Computed values

## cesium magnesium hydride (Cs$_2$MgH$_4$) (space group I4/mmm, no. 139)
PBEsol+SOC results
remark: without LO-TO splitting
highest phonon wavenumber at q = 0 (without LO–TO splitting): 1029 cm-1

## hafnium titanium silicide (HfTiSi) (space group I4/mmm, no. 139)
GAM results
calculated E$_{gap}$: 0.00 eV

## NaHSe (sodium hydrogen selenide) (space group R3m, no. 160)
PBEsol on HSE06 bands+SOC results
electron mobility averaged over all directions at 300 K: 65.46 cm2/V·s
electron mobility perpendicular to the c axis at 300 K: 65.48 cm2/V·s
electron mobility (∥ c, 300 K): 65.43 cm2/V·s

## barium scandium oxide (Ba$_3$Sc$_4$O$_9$) (space group R-3, no. 148)
DFT (PBEsol) results
remark: doubtful: two programs disagree under PBEsol
average electron effective mass: 1.64 m0

## Ga5PAs2Sb2 (space group R3m)
HSE06 hybrid DFT results
calculated E$_{gap}$: 0.20 eV

## Al$_5$N$_2$P$_2$Sb (space group R3m, no. 160), +2.25% strain applied along the [11-20] axis
r2SCAN meta-GGA results
D(E) averaged from about 0.2 eV below to about 0.2 eV above E$_F$: 0.159 states/eV per atom
stress along the uniaxial loading direction (positive for tension): 1.691 GPa

## Nb$_3$NiMo$_4$ intermetallic (space group P4/mmm, no. 123)
AM05 results
D(E) averaged from about 0.2 eV below to about 0.2 eV above E$_F$: 0.807 states/eV per atom

## BaSrPdAg intermetallic (space group Amm2, no. 38), (001) plane strained biaxially by -2%
r²SCAN+SOC results
D(E) averaged from about 0.2 eV below to about 0.2 eV above E$_F$: 0.477 states/eV per atom
average band velocity magnitude at E$_F$: 5.339 10⁵ m/s
total energy per atom referenced to zero strain: 4.268 meV per atom
mean biaxial stress (tension positive): -1.110 GPa

## Mg$_6$Se$_4$TeS (space group Cm, no. 8)
DFT-LDA results
remark: doubtful: it includes the strain energy of another functional's geometry
E$_f$: -1.14 eV per atom

## Ga$_2$SnSi$_3$O$_{11}$ (space group P1, no. 1)
r²SCAN+D3(BJ) results
lowest ω$_{opt}$(Γ) (< 0 if imaginary): 61.90 cm-1

## Sc$_2$S$_2$Se (space group R-3m, no. 166)
PET-OMat-S+D3(BJ) (machine-learned potential) results
lowest ω$_{opt}$(Γ) (< 0 if imaginary): 86.83 cm-1

## beryllium cadmium mercury selenide (Be$_2$Cd$_2$HgSe$_5$) (space group R3m, no. 160)
HSE06 hybrid DFT results
calculated direct gap E$_g$,dir: 1.185 eV

## tungsten vanadium carbide (WV$_2$C$_2$) (space group R-3m, no. 166)
SevenNet-0 (machine-learned potential) results
modulus of rigidity (Hill average): 62.28 GPa
VRH Young's modulus: 168.6 GPa
elastic stiffness coefficient c$_{11}$: 279.9 GPa
elastic stiffness coefficient c$_{12}$: 129.5 GPa
elastic stiffness coefficient c$_{13}$: 150.9 GPa
elastic stiffness coefficient c$_{33}$: 308.7 GPa

## HfTiN$_2$O (space group I4mm, no. 107)
MACE-MPA-0 (machine-learned potential) results
incompressibility: 130 GPa

## CaCrMnP2 (space group I-4m2), +3% biaxial strain in the (100) plane
DFT (PBEsol) results
lowest ω$_{opt}$(Γ) (< 0 if imaginary): 174.8 cm-1

## ZnMoN2 (space group P63/mmc)
PET-MAD-S 1.6+D3(BJ) (machine-learned potential) results
incompressibility: 287 GPa

## Pt6AgSb (space group Fm-3m), on the lattice of Pt6CuSb
HSE06 hybrid DFT results
D(E) averaged from about 0.2 eV below to about 0.2 eV above E$_F$: 0.463 states/eV per atom

## LuAsO$_4$ (lutetium arsenate) (space group P2/c, no. 13), lattice parameters set to LuVO$_4$ values
RS-DDH results
calculated direct gap E$_g$,dir: 5.333 eV

## Be$_2$Si$_2$P$_3$Bi (space group C2, no. 5)
r2SCAN meta-GGA results
average electron effective mass: 0.24 m0

## MgV$_2$O$_6$ (magnesium metavanadate) (space group C2/m, no. 12)
DFT (PBEsol) results
remark: doubtful
atomic volume: 13.2 Å3/atom
experiment: volume = 11.28 Å³/atom (diffraction)

## rubidium sodium cadmium fluoride (RbNaCdF$_6$) (space group P312, no. 149), shear strain of +3% between the [11-20] and [0001] directions
SCAN+rVV10 results
D(E) averaged from about 0.2 eV below to about 0.2 eV above E$_F$: 1.207 states/eV per atom
total energy per atom referenced to zero strain: 0.654 meV per atom
stress in shear: 0.398 GPa

## CaO (calcium oxide) (space group P6$_3$mc, no. 186)
DFT (PBEsol) results
lowest ω$_{opt}$(Γ) (< 0 if imaginary): 73.27 cm-1
⟨ε$_∞$⟩: 3.334
n$_∞$ (orientational average): 1.826
extraordinary minus ordinary refractive index: 0.014
experiment: CaO (lime, Fm-3m): refractive index = 1.84 (average index); CaO (rock-salt, Fm-3m): electronic permittivity = 3.3

## In$_3$GaP$_3$As (space group Pm, no. 6), at p = 4 GPa
PET-MAD-S 1.6 (machine-learned potential) results
atomic volume: 23.6 Å3/atom

## Mo2N (space group Pmmn)
DFT-LDA results
atomic volume: 11.6 Å3/atom
experiment: Mo2N (I41/amd): volume = 11.76 Å³/atom (diffraction)

## ruthenium silicide (Ru$_2$Si) (space group Fm-3m, no. 225), at p = 4 GPa
CHGNet 0.3.0 (machine-learned potential) results
lowest ω$_{opt}$(Γ) (< 0 if imaginary): 164.9 cm-1

## hafnium tantalum palladium silicide (HfTa$_3$Pd$_2$Si$_4$) (space group Cm, no. 8)
r2SCAN meta-GGA results
density: 11.34 g/cc
⟨d$_{NN}$⟩: 2.483 Å
a-axis lattice constant: 8.616 Å
unit cell dimension b: 5.240 Å
c-axis length: 7.555 Å
lattice parameter β (conventional cell): 116.0 degrees

## Hf$_2$RuAu intermetallic (space group Fm-3m, no. 225), lattice parameters set to Hf$_2$RuCu values
HSE06 hybrid DFT results
calculated E$_{gap}$: 0.00 eV

## cesium calcium phosphide (CsCaP) (space group P4/nmm, no. 129), (001)-plane biaxial strain: +1%, cell clamped out of plane
r2SCAN meta-GGA results
lowest ω$_{opt}$(Γ) (< 0 if imaginary): 47.71 cm-1
⟨ε$_∞$⟩: 5.239
n$_∞$ (orientational average): 2.289
extraordinary minus ordinary refractive index: -0.062

## indium antimonide-IV (space group Cmcm, no. 63), uniaxial [001] strain of +2.4%, laterally clamped
MACE-MPA-0 (machine-learned potential) results
remark: doubtful: it relaxed to a cell whose proportions differ from the given one's by over 8%
total energy per atom referenced to zero strain: 1.522 meV per atom
stress along the uniaxial loading direction (positive for tension): 0.642 GPa

## Cd3IrAu2 (space group P4/mmm)
PET-OMAD-S (machine-learned potential) results
E$_f$: -0.03 eV per atom

## Pb$_3$SSe$_2$ (space group P-3m1, no. 164)
r2SCAN meta-GGA results
modulus of rigidity (Hill average): 30.29 GPa
VRH Young's modulus: 76.48 GPa
elastic stiffness coefficient c$_{11}$: 91.94 GPa
elastic stiffness coefficient c$_{12}$: 28.28 GPa
elastic stiffness coefficient c$_{13}$: 40.96 GPa

## GaN (gallium nitride), (10-10) plane strained biaxially by +1%
WC results
lowest ω$_{opt}$(Γ) (< 0 if imaginary): 139.0 cm-1